Simulation summary

HSE06 with spin-orbit coupling run on Cu6Ga6Te5Se7 (space group P1) finished: theoretical energy gap = 1.19 eV
HSE06 run on Mn3Mg2Ba2KAs5 (space group P4/nmm) finished: theoretical energy gap = 1.06 eV
r2SCAN run on Cr4BaS7 (space group P2_1/c) finished: modulus of elasticity in shear = 36 GPa, modulus of elasticity in tension = 90 GPa
r2SCAN+rVV10 run on Ba3As14 (space group R-3m) finished: formation energy per atom = -0.32 eV per atom
r2SCAN run on ZrFe2Si2 (space group I4/mmm), elements: metals finished: formation energy of the most stable exchange antisite pair = 2.14 eV
band alignment in G0W0 (on r2SCAN's bands) run on Na3Pr2YO6 (space group Fddd), (001) surface, against: Si (remark: 4f levels left out) finished: quasiparticle ionisation energy (IE) from G_0W_0 = 5.76 eV, depth of the G0W0 quasiparticle conduction band edge below the vacuum level = -0.14 eV, electron barrier height Φe from silicon at the most stable surface calculated with G0W0 = 4.75 eV, G0W0 valence band offset Ev(Si) − Ev(material) for the most stable surface = -0.18 eV, minimum band offset relative to Si (G0W0) = -0.18 eV
HSE06 run on Nd2O3 (space group R-3c) finished: volume per atom = 16.6 Å3/atom; vs observed: Nd2O3 (P321): volume 15.35 Å³/atom (diffraction)
r2SCAN+rVV10 run on ordered Ba1.5Sr0.5C3 (space group Pm) finished: formation energy per atom = -0.15 eV per atom